First-principles data

* TaTi2AlB8 [P6/mmm, hexagonal]: DFT (PBEsol) volume per atom 8.6 Å³ per atom
* antimony trisulfide [P2_1/m, monoclinic]: HSE06 hybrid DFT volume per atom 26.4 Å³ per atom [expt.: Sb2S3 (Pnma): volume = 24.37 Å³/atom (diffraction)]
* silver cadmium iodide [P-42m, tetragonal]: GFN1-xTB (tight binding) min. optical phonon freq. at Γ (imag. as negative) 38.71 1/cm
* Cs2MgPbS4 [I-42m, tetragonal]: MS-B86bl volume per atom 33.2 Å³ per atom
* KNaTiF6 [P312, trigonal], (10-10) biaxial strain, ε = +2%: r2SCAN meta-GGA E_strain 1.401 meV atom⁻¹, half-trace of the in-plane stress tensor (compression negative) 0.675 GPa
* CsInRuH6 [P312, trigonal]: mTASK electron effective mass 0.87 m0
* Ga3Al2PAs4 [R3m, rhombohedral], uniaxial strain ε = -1.6% along [11-20]: HSE06 hybrid DFT min. optical phonon freq. at Γ (imag. as negative) 48.59 1/cm
* silver nitrate [R-3c, rhombohedral]: HSE06 hybrid DFT calculated bandgap energy 3.56 eV